Computed values

| crystal | space group | system | functional | remark | result | experiment |
|---|---|---|---|---|---|---|
| geikielite (MgTiO3) | R-3 | -1.2% uniaxial strain along [1-100] | HSE06 | - | V/N 10.1 Å3/atom | unstrained MgTiO3 (R-3): volume 10.26 Å³/atom (diffraction) |
| magnesium metastannate | R32 | - | evGW@r2SCAN | - | theoretical band gap Eg 5.13 eV | MgSnO3 (phase not stated): optical gap 3.38 eV (film, direct allowed, spray-deposited from 1:1 Mg:Sn solution, annealed at 500 C, Tauc plot) |
| Co4IrHf | F-43m | - | SevenNet-l3i5 (machine-learned potential) | - | K0 185 GPa | - |
| ordered Ga0.4Al0.6P0.8As0.2 | Imm2 | pressurized to 4 GPa | HSE06 | - | theoretical band gap Eg 2.10 eV | - |
| FeLaCa2O6 | Fm-3m | - | PBEsol | not the ground state | largest single-site spin moment (m_max) 2.337 μ_B | - |
| Na2Bi2O2SSe | P4mm | - | PBEsol | doubtful: it includes the strain energy of another functional's geometry | ΔEf -0.93 eV/atom | - |
| fluorite-type strontium chloride | Fm-3m | - | GW (G0W0@r2SCAN) | - | theoretical band gap Eg 7.70 eV | band gap 7.5 eV (Cl K and L2) |
| chalcopyrite cadmium germanium phosphide | I-42d | ε_biax = +1% in the (001) plane | HSE06 | without LO-TO splitting | highest Γ-point phonon frequency 389 cm⁻¹ | - |
| PtMoS2Te2 | P3m1 | - | r2SCAN+rVV10 | - | theoretical band gap Eg 0.00 eV | - |
| ZrCdK2O4 | I-4 | - | r²SCAN | - | ΔEf -2.26 eV/atom | - |
| AgCaSb | P6_3mc | - | r²SCAN | - | hole conductivity effective mass (directional harmonic mean) 0.198 m_e; polycrystalline shear modulus in the Voigt-Reuss-Hill approximation 31.19 GPa; polycrystalline Young's modulus (Hill) 78.62 GPa; C11 111.1 GPa; C12 53.43 GPa | AgCaSb (Pnma): hole mass 0.5 m_e (polycrystal, 323 K, Seebeck and Hall data) |
| SbNS2F6 | C2/m | pressurized to 3 GPa | HSE06+D3(BJ) | - | theoretical band gap Eg 3.31 eV | - |
| ZrLa2SrO6 | R-3 | - | PBEsol0 | - | theoretical direct gap Eg,dir 6.381 eV | - |
| Fe2YSi2 | I4/mmm | - | LAK | - | average DOS within approximately ±0.2 eV of the Fermi level 0.780 states/eV per atom | - |
| ordered Mg0.25Cd0.5Zn0.25Te | Pmm2 | - | TASK | - | theoretical band gap Eg 2.53 eV | - |
| Mg2PN3 | Cmc21 | +1% biaxial strain in the (100) plane | TM | - | E(ε) − E(0) 1.736 meV atom⁻¹; mean biaxial stress (tension positive) 2.808 GPa | - |
| Li4OBrI | I4mm | - | HSE06+BSE | - | exciton binding energy (lowest direct state) 0.652 eV; lowest optically allowed excitonic transition energy 4.837 eV; index of refraction at 589 nm (excitons included) 2.125 | - |
| Zn2InZr | I-4m2 | - | rev-vdW-DF2 | - | ΔEf -0.09 eV/atom | - |
| ordered Hf0.5Ti0.5Se2 | P2/m | pressurized to 4 GPa | r2SCAN+D3(BJ)+SOC | - | V/N 21.5 Å3/atom | - |
| ordered InP0.5Sb0.5 | R3m | - | PBEsol | - | lowest optical-branch frequency at the BZ center (negative for an imaginary mode) 27.76 cm⁻¹ | - |
| PbGeSi4 | Imm2 | - | PET-OMAD-S (machine-learned potential) | - | polycrystalline shear modulus in the Voigt-Reuss-Hill approximation 32.27 GPa; polycrystalline Young's modulus (Hill) 83.42 GPa; polycrystalline Poisson's ratio ν (Hill average) 0.293; longitudinal wave speed cL in a polycrystal 4.849 km s⁻¹; polycrystalline transverse sound velocity 2.625 km s⁻¹; Debye temperature from elastic constants 305.9 K | - |
| Pt4IrCo5Gd2 | Immm | - | HSE06 | doubtful: the cell isn't fully relaxed | V/N 17.0 Å3/atom | - |
| Rb2TeS2 | Cmc21 | +3% biaxial strain in the (001) plane | PBEsol | - | lowest optical-branch frequency at the BZ center (negative for an imaginary mode) 39.86 cm⁻¹ | - |
| Si7C | Amm2 | -3% biaxial strain in the (010) plane | Tersoff (force field) | - | E(ε) − E(0) 19.83 meV atom⁻¹; mean biaxial stress (tension positive) -6.287 GPa | - |
| ordered BeZnTe0.5Se1.5 | C2 | - | PBEsol+D3 | doubtful: it includes the strain energy of another functional's geometry | mixing enthalpy with respect to I-42d BeZnTe2 and I-42d BeZnSe2 17.24 meV atom⁻¹ | - |
| TiZnBi | I4/mmm | +5.4% shear strain between [110] and [001] | r2SCAN+SOC | - | theoretical band gap Eg 0.00 eV | - |
| Ca3Al2S6 | R3 | - | HSE06 | - | theoretical direct gap Eg,dir 3.310 eV | - |
| TaCaO3 | P4/mbm | - | HSE06 | - | K0 185 GPa | - |
| TiRu2RhAl2 | Cmmm | - | r²SCAN | - | electron-phonon resistivity at 300 K 7.1 μΩ-cm | - |
| ordered Zn2AsI0.5Br0.5 | I-4 | ε_biax = +0.8% in the (100) plane | GW (G0W0@HSE06) | - | theoretical band gap Eg 2.57 eV | - |
| W3S8O | Cmmm | - | PBEsol | - | ΔEf -0.14 eV/atom | - |
| LiN3 | R-3m | - | LDA | doubtful: the cell is unstable against strain in DFT | C11 78.70 GPa; C12 23.16 GPa; C13 26.50 GPa; C33 197.8 GPa; C44 -25.90 GPa | - |